DFT results

| compound | symmetry | case | functional | remark | ionization potential (IP) [eV] | experimental value |
|---|---|---|---|---|---|---|
| Sn2PbSSe2 | P-3m1, #164 | (10-10) surface plane, 3.6 Å thick | PBEsol | - | 4.53 | - |
| WTeS | C2/m, #12 | 2D sheet, thickness of 2 layers | PBE | - | 4.57 | - |
| boron phosphide (BP) | P63/mmc, #194 | 2D sheet, thickness of 3 layers | LDA | - | 5.34 | - |
| zinc-blende indium antimonide | F-43m, #216 | (110) surface plane, 18.8 Å thick | PW91 | - | 4.38 | ionisation energy 4.84 eV (single crystal, (110) face, 1x1 surface) |
| AlInN2 | P3m1, #156 | (11-20) surface plane, 6.7 Å thick | LDA | - | 5.64 | - |
| RbKCl2 | R-3m | (11-20) surface, 11.3 Å film | PBEsol | - | 5.71 | - |
| CO2 | - | (0001) film, about 8 Å thick, with S for the outermost O | PBE+D3(BJ) | - | 5.80 | - |
| MoWTeSe3 | - | 2D sheet | PBEsol | doubtful | 5.06 | - |
| cadmium stannate (Cd2SnO4) | Pbam, #55 | (010) surface plane, 10.0 Å thick | LDA | - | 6.32 | - |
| SnZnSe2 | R3m | sheet, 2 layers | HSE06@PBE | doubtful | 5.18 | - |
| diamond-cubic germanium | - | (001) surface plane, H-passivated thin film, t = 13.0 Å | RPBE | - | 4.57 | - |
| Ga2TeSe | P-3m1, #164 | 2D sheet, thickness of 3 layers | PBE0@PBE | doubtful | 5.43 | - |
| V2MoO8 | Cm | sheet, 2 layers | r²SCAN+rVV10 | doubtful | 8.84 | - |
| InAlO3 | P63/mmc, #194 | (10-10) surface plane, 8.5 Å thick | optB88-vdW | - | 6.06 | - |
| Al2PAs | R3m, #160 | (11-20) surface plane, 7.9 Å thick | PBEsol | - | 5.57 | - |
| YSc4N5 | I4/mmm | (110) surface, 4.6 Å film | PBEsol | - | 3.00 | - |
| ZrSn3S8 | P2/m | sheet, 1 layer | HSE06@PBE | - | 7.22 | - |
| GeSiO4 | P21, #4 | (001) surface plane, 14.1 Å thick | PBEsol | - | 8.08 | - |
| ZrSSe | P3m1 | sheet, 4 layers | rSCAN | doubtful | 6.17 | - |
| SnSSe | - | 2D sheet | PBEsol | doubtful | 6.09 | - |
| rutile TiO2 | P42/mnm | (110) surface, 12.9 Å film | LDA | - | 7.68 | ionisation energy 7.67 eV (single crystal, (110) face, UPS work function plus XPS valence-band edge) |
| TiKSe2 | R3m, #160 | (11-20) surface plane, 3.7 Å thick | PBEsol | - | 3.51 | - |
| BiSbSeTe2 | C2/m, #12 | 2D sheet, 1-layer slab | PBE+D3(BJ) | - | 5.11 | - |
| zirconium dioxide (ZrO2) | P42/nmc, #137 | (100) surface plane, 5.4 Å thick | vdW-DF-cx | - | 4.83 | - |
| AlInAsSb | R3m, #160 | (11-20) surface plane, 6.5 Å thick | PBEsol | - | 4.95 | - |
| wurtzite BeO | P63mc | (10-10) surface, 9.3 Å film | PBEsol | - | 7.11 | - |
| Ga2AsSb | Pmc21 | (010) surface, 21.9 Å film | vdW-DF-cx | - | 4.39 | - |
| ilmenite-type ZnSnO3 | R-3 | (10-11) surface, 8.9 Å film | PBE | - | 6.84 | - |
| AlIn2ScN4 | Cm, #8 | (010) surface plane, 8.5 Å thick | HSE06 | - | 5.46 | - |
| CdI2-type hafnium diselenide | - | 2D sheet, thickness of 4 layers | r²SCAN+rVV10 | - | 5.89 | - |
| Ga2CS | R3m, #160 | (11-20) surface plane, 3.5 Å thick | HSE06@PBE | - | 5.96 | - |
| β-indium monoselenide | - | 2D sheet, thickness of 2 layers | HSE06 | - | 6.08 | - |